Q: What does RPA@r2SCAN give for MgSc₂Ni [P4/mmm]?
A: The heat of formation is -0.29 eV per atom.

Task: estimate the DFT-HSE06 result for VAg₃ [Pm3̄m].
Answer: N(E) within ~0.2 eV of E_F 0.279 states/eV per atom, spin polarization around the Fermi energy -15.51 % and maximum local spin moment 2.810 μ_B

Task: estimate the MS-PBEl result for Sc₂HfNiCu₂Al₃ [Amm2] (+1.2% biaxial strain in the (001) plane).
Answer: N(E) within ~0.2 eV of E_F 0.583 states/eV per atom

Task: estimate the TM result for MnCd₂ [P4/mmm] (on the lattice of MnAl2).
Answer: net spin moment 0.79 μB per atom

Q: What does OFR2 give for Mn₄GaGe₃ [R3]?
A: The N(E) within ~0.2 eV of E_F is 0.475 states/eV per atom, the spin polarization around the Fermi energy is -51.45 % and the maximum local spin moment is 2.544 μ_B.

Q: What does HISS give for ZnSnSb₂ [I4̄2d]?
A: The calculated smallest valence-to-conduction band gap at the same k-point is 0.905 eV.
In experiments on it, the band gap is 0.4 eV.

Q: What does DFT-r2SCAN give for ErAuCu₄ [F4̄3m]?
A: The N(E) within ~0.2 eV of E_F is 0.721 states/eV per atom, the spin polarization around the Fermi energy is -22.59 % and the maximum local spin moment is 2.845 μ_B.

Q: What does DFT-HSE06 give for Cu₂ZnSnSe₂Te₂ [C2] (+0.75% uniaxial strain along [001])?
A: The calculated band gap is 0.57 eV.

Task: estimate the DFT-HSE06 result for Li₂AgAsSeS₃ [Cm].
Answer: calculated band gap 2.21 eV

Q: What does DFT-r2SCAN give for SrBiFeSnO₆ [R3] (remark: not the ground state)?
A: The heat of formation is -1.95 eV per atom.

Task: estimate the WC result for MgAg₆Al [P4/mmm].
Answer: calculated band gap 0.00 eV

Task: estimate the DFT (LDA) result for a two-dimensional (2D) nanosheet of InSbGeTe₄ (remark: doubtful).
Answer: ionization energy 4.97 eV